First-principles data

crystal & space group & case & method & cell volume per atom [Å^3/atom] & observed \\
\hline
Sr2AgAsI2 & P63/mmc & - & r²SCANh & 35 & - \\
NiRuP & F-43m, no. 216 & - & DFT (r2SCAN) & 13 & - \\
Al3WMo4O20 & P-1, no. 2 & - & r²SCAN+U & 14 & - \\
BeP2 & C2/c & - & r²SCAN+rVV10 & 16 & - \\
Cs2Sc6S9 & P-62m & no spin & r²SCAN+rVV10 & 24 & - \\
NbMnSi & Pnma, no. 62 & - & DFT (r2SCAN) & 14 & NbMnSi (P-62m): volume 14.07 Å³/atom (diffraction) \\
Y3O3TeI & P4/nmm, no. 129 & - & DFT (r2SCAN) & 21 & - \\
Pt4Zn3Ge4 & R-3m, no. 166 & - & DFT (r2SCAN) & 17 & - \\
Au2HfAl & Fm-3m & - & DFT (PBEsol) & 17 & - \\
Ho3Ac(OH)12 & P-6, no. 174 & - & DFT (r2SCAN) & 9 & - \\
ordered CdSe0.5S0.5 & P2_13, no. 198 & - & r²SCAN+rVV10 & 24 & - \\
wurtzite aluminum antimonide & - & - & r²SCAN+rVV10 & 29 & AlSb (F-43m): volume 28.86 Å³/atom (diffraction) \\
TiOF & P4/mmm & - & r²SCAN+rVV10 & 11 & - \\
NbMo4B5 & I41/a & - & DFT (r2SCAN) & 10 & - \\
Na13Nb4O17 & P-1, no. 2 & - & DFT (r2SCAN) & 12 & - \\
V5Te4 & C2/m, no. 12 & - & r²SCAN+rVV10 & 21 & - \\
Rb14Si4Te3F24 & R3, no. 146 & - & DFT (r2SCAN) & 24 & - \\
BaPt3Al2 & P6/mmm & - & DFT (r2SCAN) & 19 & - \\
Ag2CuO4 & I4_1/a, no. 88 & - & r²SCAN+U+rVV10 & 11 & - \\
Ga7Ge9Te8 & R3m, no. 160 & - & DFT-LDA & 27 & - \\
Ti2SnO6 & I4_1/amd, no. 141 & - & r²SCAN+U & 12 & - \\
Ag3AlSb2S6 & R-3, no. 148 & - & r²SCAN+rVV10 & 24 & - \\
Ta2V2Sn2C3 & C2/m, no. 12 & - & DFT (r2SCAN) & 14 & - \\
TaMoN2 & C2/m, no. 12 & - & DFT (r2SCAN) & 12 & - \\